First-principles data

[r2SCAN meta-GGA] silicon (space group Cmcm): atomic volume = 20.2 Å3/atom [observed: Si (Fd-3m): volume 20.02 Å³/atom (diffraction)]